First-principles data

ordered Al0.25Ga0.75P (P-43m, no. 215), cadmium substituting for aluminum, substitution level 1/4 / WC / calculated largest gap near EF 1.425 eV / calculated E_LUMO − E_HOMO 0.000 eV
ordered Cd0.5Zn0.5S0.5Se0.5 (P3m1, no. 156) / HSE06 / calculated largest gap near EF 1.673 eV / calculated E_LUMO − E_HOMO 1.673 eV; vs experiment: Cd0.5Zn0.5S0.5Se0.5 (wurtzite, P63mc): band gap 2.45 eV (film, 300 K, optical transmission)
Rb3Cs3Cl3IBr2 (Cmm2, no. 35), sulfur substituting for bromine, substitution level 1/6 / HSE06 / calculated largest gap near EF 3.114 eV / calculated E_LUMO − E_HOMO 1.541 eV / net spin magnetization integrated over the cell 1 Bohr magnetons / largest single-site spin moment (m_max) 0.811 Bohr magnetons
ordered Hf0.25Zr0.5Ti0.25O2 (P2, no. 3), arsenic substituting for oxygen (site 4 of 4), doped with 12.5% arsenic / PBE / calculated largest gap near EF 1.034 eV / calculated E_LUMO − E_HOMO 0.000 eV
LaBN2 (P-1, no. 2) / PBE0@PBE / calculated largest gap near EF 4.152 eV / calculated E_LUMO − E_HOMO 4.152 eV
Se (P3121), Cl substituting for Se, under +3% of biaxial strain in the (0001) plane, 1 in 27 / PBE+D3(BJ) / calculated largest gap near EF 0.375 eV / calculated E_LUMO − E_HOMO 0.000 eV; vs experiment: undoped Se (P3121): band gap 1.8 eV (298 K)
AlIn2N3 (P3m1, no. 156), neutral indium-on-aluminum antisite defect (site 1 of 2), 36 atoms/cell / HSE06@PBE / calculated largest gap near EF 1.200 eV / calculated E_LUMO − E_HOMO 1.200 eV
AgPS3 (C2/m, no. 12) / PBEsol / calculated largest gap near EF 1.197 eV / calculated E_LUMO − E_HOMO 1.197 eV
LiMgP (P-62m, no. 189) / r²SCAN0 / calculated largest gap near EF 1.848 eV / calculated E_LUMO − E_HOMO 1.848 eV; vs experiment: LiMgP (F-43m): band gap 2.43 eV (optical)
Cd3Se2Te (P3m1, no. 156), sulfur substituting for selenium (site 1 of 2), substitution level 1/18 / HSE03 / calculated largest gap near EF 0.775 eV / calculated E_LUMO − E_HOMO 0.775 eV
TiSiC2 (R3m), In substituting for Si, 1 in 7 / HSE03 / calculated largest gap near EF 1.744 eV / calculated E_LUMO − E_HOMO 0.000 eV / largest single-site spin moment (m_max) 0.091 Bohr magnetons
hexagonal lanthanum oxysulphide (P-3m1, no. 164) / r²SCANh / calculated largest gap near EF 4.077 eV / calculated E_LUMO − E_HOMO 4.077 eV